AgBr₂K (space group #164); r2SCAN; effective mass of electrons 0.32 mₑ
Al₄As₂PSb (space group #82), +0.8% biaxial strain in the (110) plane; GFN1-xTB (tight binding); atomic volume 22.5 Å3/atom
rock-salt SnSb (space group Fm-3m); PBEsol; density of electronic states g(E) within roughly 0.2 eV on either side of the Fermi level 0.443 states/eV per atom; mean Fermi velocity ⟨vF⟩ 13.60 10⁵ m/s; VRH shear modulus G 28.48 GPa; modulus of elasticity (Hill average) 73.66 GPa; second-order elastic constant C11 142.3 GPa; second-order elastic constant C12 18.01 GPa
O₆Pb₂SbV (space group #25); SCAN; density of electronic states g(E) within roughly 0.2 eV on either side of the Fermi level 0.149 states/eV per atom; spin polarization near EF 68.72 %; largest on-site spin moment 1.286 μB
O₃PbZr (space group #99); PBEsol; computed minimum direct band gap 2.603 eV
ferrite (Fe); LAK; magnetic moment 2.75 μB per atom [expt.: saturation moment per atom = 2.22 μB (magnetization)]
FeO₃Y (space group #221); PBE; magnetic moment 0.54 μB per atom
BGa₂P₃ (space group #156); r2SCAN; ΔHf -0.26 eV/atom
HfMoNb₂S₄Se₄, 2D slab; PBE (remark: doubtful); IP 5.80 eV
Cs2NaBiI6 (space group P4/mmm), P4/mmm order with 67% unlike pairs; HSE06 (remark: doubtful: it includes the strain energy of another functional's geometry); energy relative to the Fm-3m ordering 57.28 meV/atom
TlZr (space group #129); PBEsol; density of electronic states g(E) within roughly 0.2 eV on either side of the Fermi level 1.163 states/eV per atom; mean Fermi velocity ⟨vF⟩ 3.092 10⁵ m/s
A-type O₃Y₂ (space group #164), +1% biaxial strain in the (0001) plane, other dimensions held; PBE; hole conductivity effective mass (directional harmonic mean) 0.929 mₑ; E_strain 3.148 meV/atom; mean biaxial stress (tension positive) 3.585 GPa